We ran r2SCAN meta-GGA on Ti<sub>2</sub>AlO<sub>5</sub> (Cmcm) and found that its formation energy per atom is -3.2 eV/atom.
Measurements on Rh2Ge (Pnma) find a = 5.44, b = 4, c = 7.57 Å (diffraction, on the paper's own axes) and a density of 11.4 g/cm³ (PbCl2 type, pycnometry). When Rh<sub>2</sub>Ge (Pnma) is calculated with r2SCAN meta-GGA, the a is 5.495 Å, the cell length b is 4.006 Å, the unit-cell parameter c is 7.581 Å, the crystallographic density D<sub>x</sub> is 11.08 g/cm³, the mean distance to the closest neighbouring atom is 2.487 Å and the shortest nearest-neighbor distance is 2.468 Å.